crystal	space group	case	method	V/N [Å^3/atom]	lab value
alpha-CuInSe<sub>2</sub>	-	+1.6% (110) biaxial strain	PET-OMat-S (machine-learned potential)	25.8	unstrained CuInSe2 (I-42d): volume 24.24 Å³/atom (diffraction)
Ti3ZnC2	P63/mmc	-	WC	12.3	-
Pb3 S2 Sn1 Te2	P3m1	under 6 GPa pressure	PET-OMat-S (machine-learned potential)	27.4	-
As1 Mg2 Ni4 P3	Amm2	-	PET-OMat-S (machine-learned potential)	14.0	-
ordered Hg<sub>0.25</sub>Zn<sub>0.75</sub>S	P3m1	-	DFT-PBEsol	20.6	-
Al1 F9 Sc2	P-3m1	-	DFT-PBEsol	14.6	-
Ge2 Mg1 Pt1 Sr1	I-4m2	+0.75% (001) biaxial strain	BEEF-vdW	21.5	-
AlVO4	C2/m	-	r2SCAN-L	10.6	-